Simulation summary

Task: estimate the HSE06 hybrid DFT result for the (110) surface of KInSe (Cmcm) (11.8 Å film).
Answer: computed VBM–CBM gap 0.40 eV

Task: estimate the HSE12 result for a thin film exposing the (001) face of Nb (about 14 Å thick, with Mo for the outermost Nb).
Answer: computed VBM–CBM gap 0.00 eV

Q: What does r2SCAN-L give for MoW2VSe5Te3 (#6)?
A: The computed VBM–CBM gap is 0.00 eV.

Q: What does HISS give for La2CuSi2 (#12)?
A: The computed VBM–CBM gap is 0.00 eV.

Task: estimate the DFT-LDA result for the (11-20) surface of PdAuNiSn2 (P3m1) (4.4 Å film).
Answer: computed VBM–CBM gap 0.00 eV

Q: What does r2SCAN+D3(BJ) give for the NbGeAs (100) surface (#129) (8.9 Å film)?
A: The computed VBM–CBM gap is 0.00 eV.

Task: estimate the HSE06 hybrid DFT result for the MoPd7 (100) surface (#139) (3.9 Å film).
Answer: computed VBM–CBM gap 0.00 eV

Q: What does HSE06+D3 give for Sc2BiSbTe6 (Cm)?
A: The computed VBM–CBM gap is 0.99 eV.

Task: estimate the DFT (PBEsol) result for the Fr2SnI4 (100) surface (#139) (15.3 Å film).
Answer: computed VBM–CBM gap 1.19 eV

Q: What does DFT (PBEsol) give for the (11-20) surface of wurtzite MnTe (P63mc) (6.6 Å film) (remark: not the ground state)?
A: The computed VBM–CBM gap is 0.00 eV.
Experiment gives MnTe (P63mc) a band gap of 2.4 eV (film, UV-Vis absorption).

Q: What does HSE06 hybrid DFT give for the Mg4Au3Ga (110) surface (#123) (9.3 Å film)?
A: The computed VBM–CBM gap is 0.00 eV.

Task: estimate the HSE06 hybrid DFT result for Ag2SiTe3 (#36).
Answer: computed VBM–CBM gap 1.32 eV

Q: What does HISS+SOC give for the Sr2CdPAs (100) surface (#36) (8.7 Å film)?
A: The computed VBM–CBM gap is 1.12 eV.

Task: estimate the DFT (PBEsol) result for Hg8S6TeSe (#6).
Answer: computed VBM–CBM gap 0.00 eV

Q: What does HSE06 hybrid DFT give for Sc2Ti2Ge2N (#139)?
A: The computed VBM–CBM gap is 0.00 eV.

Q: What does r2SCAN+D3(BJ) give for InGaSeTe (P3m1)?
A: The computed VBM–CBM gap is 0.34 eV.